Simulation summary

According to r2SCAN, Na2RbH2F in I4/mmm has an enthalpy of formation of -1.07 eV/atom. At the PBEsol level, Al4MgAs4Se in R3m shows an enthalpy of formation of -0.57 eV/atom. According to LDA, AgIrRu2 in Pmmm has an enthalpy of formation of 0.37 eV/atom. At the vdW-DF3-opt1 level, ordered Ga0.75Al0.25P0.25As0.75 in Pmm2 (remark: doubtful: it includes the strain energy of another functional's geometry) shows an enthalpy of formation of -0.40 eV/atom. According to r2SCAN, AgGaTe2 in P1 has an enthalpy of formation of -0.24 eV/atom. Experimentally, AgGaTe2 (I-42d) has a formation enthalpy of -119.6 kJ/mol (298 K, EMF). According to RPA@r²SCAN, TaNb2Mn in Immm has an enthalpy of formation of -0.06 eV/atom. At the LDA level, VCu2AgSe4 in P-42m (remark: doubtful: it includes the strain energy of another functional's geometry) shows an enthalpy of formation of -0.37 eV/atom. At the r2SCAN level, Zn3Cd2MgTe6 in Cm shows an enthalpy of formation of -0.63 eV/atom. According to HSE06, Ga2Al2As3Bi in R3m (remark: doubtful: it includes the strain energy of another functional's geometry) has an enthalpy of formation of -0.37 eV/atom. According to MACE-MPA-0 (machine-learned potential), Cu2Y2Te in P-6m2 has an enthalpy of formation of -0.71 eV/atom. According to LDA, HgPbSeTe in P3m1 (remark: doubtful: it includes the strain energy of another functional's geometry) has an enthalpy of formation of -0.12 eV/atom. At the MACE-MPA-0 (machine-learned potential) level, Li4SO3H4 in Pm shows an enthalpy of formation of -1.43 eV/atom. According to r2SCAN, D022 Ni3Ta has an enthalpy of formation of -0.34 eV/atom. According to PBEsol, TlAgTe in Cmcm has an enthalpy of formation of -0.16 eV/atom. As measured, TlAgTe (Pnma) has a formation enthalpy of -62.8 kJ/mol (298 K, EMF). At the MS2 level, CrN2 in P-6m2 shows an enthalpy of formation of -0.25 eV/atom. According to PBEsol, Si2GeS6 in Fdd2 has an enthalpy of formation of -0.57 eV/atom. At the PBEsol level, Zn2Cd3S3Se2 in R3m shows an enthalpy of formation of -0.63 eV/atom. At the LAK level, Zn4Mg2S3Te3 in P3m1 (remark: doubtful: it includes the strain energy of another functional's geometry) shows an enthalpy of formation of -0.92 eV/atom. At the PBEsol level, TaLaC2 in R-3m shows an enthalpy of formation of -0.24 eV/atom. At the HSE06 level, RhMo in P21/m (remark: doubtful: it includes the strain energy of another functional's geometry) shows an enthalpy of formation of -0.22 eV/atom. According to TM, ZnMg2SSe2 in P3m1 (remark: doubtful: it includes the strain energy of another functional's geometry) has an enthalpy of formation of -1.07 eV/atom. At the r2SCAN level, Al5Nb in R-3c shows an enthalpy of formation of -0.27 eV/atom. According to SevenNet-l3i5 (machine-learned potential), ordered Cd0.8Mg0.2S in I-4m2 has an enthalpy of formation of -0.80 eV/atom. According to RPA@PBEsol, Ga3Fe2 in P-3m1 (remark: doubtful: it includes the strain energy of another functional's geometry) has an enthalpy of formation of -0.16 eV/atom. At the LDA level, ZnHg4Te5 in R3m (remark: doubtful: it includes the strain energy of another functional's geometry) shows an enthalpy of formation of -0.13 eV/atom. At the WC level, SnRbS2F in P21/m shows an enthalpy of formation of -1.42 eV/atom. According to mBEEF, Pb3CdSe3Te in R3m has an enthalpy of formation of -0.44 eV/atom. At the PBEsol level, PtAuMoTa in Pmmm shows an enthalpy of formation of -0.22 eV/atom. At the HSE06 level, NiRhRu2 in P2/m (remark: doubtful: it includes the strain energy of another functional's geometry) shows an enthalpy of formation of 0.23 eV/atom. At the rev-vdW-DF2 level, InSc2CdN in P4/mmm shows an enthalpy of formation of -0.75 eV/atom. At the r2SCAN level, BaSr2Ga in P4mm shows an enthalpy of formation of -0.22 eV/atom. According to PBEsol, Ga4BSb5 in I-4 has an enthalpy of formation of 0.01 eV/atom.